DFT results

compound & space group & theory & remark & formation energy [eV per atom] & experiment \\
\hline
SnSi$_5$C$_6$ & Pmm2, no. 25 & r2SCAN+rVV10 & doubtful: it includes the strain energy of another functional's geometry & -0.1 & - \\
BiLiF$_4$ & I4$_1$/amd, no. 141 & HSE & - & -2.6 & - \\
BeLiSb & F-43m, no. 216 & MS0 & - & -0.2 & - \\
tetragonal KAg2PSe4 & No. 121 & r²SCAN & - & -0.5 & - \\
SrCd$_2$Br$_6$ & P-62m, no. 189 & vdW-DF3-opt1 & - & -1.4 & - \\
K$_4$H$_2$SeSI$_2$ & Pm, no. 6 & TM & - & -1.2 & - \\
Cd$_2$Mg$_2$Cs$_4$As$_3$P & Fmm2, no. 42 & OFR2 & doubtful: it includes the strain energy of another functional's geometry & -0.6 & - \\
CoSr$_2$O$_3$ & Immm, no. 71 & BEEF-vdW & - & -2.2 & - \\
CuNiTaSi$_2$ & I-4m2, no. 119 & HSE & - & -0.4 & - \\
AuAg$_3$Se$_2$ & R32, no. 155 & vdW-DF3-opt2 & - & 0.0 & AuAg3Se2 (I4132): formation enthalpy -77.17 kJ/mol (powder, 298.15 K, EMF of solid-state galvanic cells) \\
PdSe$_2$Br$_2$Cl$_4$ & P-1, no. 2 & r2SCAN+D3(BJ) & - & -0.5 & - \\
MgCd3SeTe3 & Pmm2 & vdW-DF-cx & doubtful: it includes the strain energy of another functional's geometry & -0.5 & - \\
SrMg2InSn & I4mm & SCAN & - & -0.5 & - \\
ZrTiSe6 & Pm & HSE06+D3(BJ) & - & -1.1 & - \\
In$_2$SrBa$_2$AsP$_3$ & Cm, no. 8 & HSE & - & -0.9 & - \\
ZnHf$_5$ & P-62m, no. 189 & r2SCAN+SOC & - & 0.0 & - \\
RuCu3Al4 & P4/mmm & SOGGA & - & -0.3 & - \\
Al$_2$InLi$_3$Te$_6$ & I-4, no. 82 & GGA-PBEsol & - & -0.6 & - \\
WNi4Al3 & I4/mmm & HSE & - & -0.4 & - \\
PbNi$_4$Sc & Cmmm, no. 65 & optB86b-vdW & - & -0.1 & - \\
NiIrV$_6$ & Pm-3, no. 200 & rev-vdW-DF2 & - & -0.3 & - \\
Sr$_2$LiNS & P4/mmm, no. 123 & PBEsol+D3 & - & -1.5 & - \\
PtBaSi$_3$ & I4mm, no. 107 & TM & - & -0.7 & - \\
magnesium cyanamide & R-3m, no. 166 & RPA@r2SCAN & - & -0.7 & formation enthalpy -60.3 kcal/mol, or -0.654 eV/atom (298 K) \\